With optPBE-vdW, we obtain for orthorhombic gold copper sulfide (AuCuS) in Cmcm a volume per atom of 19.4 Å³ per atom.
With DFT (PBEsol), we obtain for cubic TiLaO3 in Pm-3m a volume per atom of 11.9 Å³ per atom. When TiLaO3 (Pm-3m) is measured, the volume is 12.05 Å³/atom (diffraction).